Calculated properties

formula, symmetry, method, result, experiment
NiSnOS, No. 2, r²SCAN shifted to the HSE06 gap, calculated excess of the optical onset over the energy gap 0.44 eV; absorption threshold for vertical transitions at α = 10 μm⁻¹ 2.17 eV; α_direct at λ = 589 nm 3.7 per μm; theoretical maximum power conversion efficiency of a 0.5 μm thick solar cell from direct absorption 16.5 %, -
CdO, Fm-3m, GW (G0W0 from HSE06), calculated bandgap energy 1.42 eV, band gap 0.8 eV